DFT results

MnP-type IrSi by r2SCAN+rVV10 => computed bandgap energy 0.00 eV
face-centered cubic Ag, [110] axis strained by +3.6%, remaining dimensions unchanged by PBEsol (remark: doubtful: the differences between the cells may be largely numerical noise or rounding) => N(E) within ~0.2 eV of EF 0.286 states/eV per atom, mean Fermi velocity ⟨vF⟩ 13.71 10⁵ m/s
LiZn [Fd-3m] by PBE => elastic constant C44 46.47 GPa, Hill-averaged Poisson ratio 0.247, vL (polycrystal) 4.377 km/s, speed of sound (shear waves, polycrystal) 2.538 km/s, Debye temperature derived from elastic moduli 342.7 K
CaCd2P2 [P-3m1] by PET-OMAD-S (machine-learned potential) => lowest q = 0 optical phonon frequency ν_opt (minus sign if imaginary) 75.11 cm-1
CdCuAl4O8 [F-43m], (001) biaxial strain, ε = +2% by PBE => N(E) within ~0.4 eV of EF 0.236 states/eV per atom, spin polarisation in the vicinity of the Fermi level -75.43 %, max. atomic spin moment ms 0.596 Bohr magnetons, energy difference ΔE with respect to the unstrained lattice 3.275 meV atom⁻¹, mean in-plane normal stress in the tension-positive convention 2.896 GPa
W3S4Se2, freestanding sheet by PW91 => computed Eg^dir 1.740 eV
VNb2TaO8 [Cmm2] by PET-OMat-S (machine-learned potential) => atomic volume 12.1 Å3/atom
ferroelectric LiNbO3, -3% strain applied along the [1-100] axis by GW (G0W0 from PBEsol) => computed Eg^dir 5.169 eV; vs experiment: unstrained LiNbO3 (R3c): smallest direct gap = 4.0 eV (single crystal, 298 K, direct transition)
ordered Ga0.5Al1.5O3 [R-3], keeping the InAl3O6 lattice by HSE06@PBE => computed Eg^dir 5.530 eV; vs experiment: Ga0.5Al1.5O3 (alloy, R-3c): band gap = 7.88 eV (film, XPS energy-loss onset)
Y2Sc2GaN5 [C2/m] by SCAN => electron effective mass 0.34 mₑ
PbBe2Ge2 [P4/nmm] by PW91 => computed bandgap energy 0.00 eV
double perovskite Ba2CaOsO6 by PBE => magnetic moment 0.20 μB per atom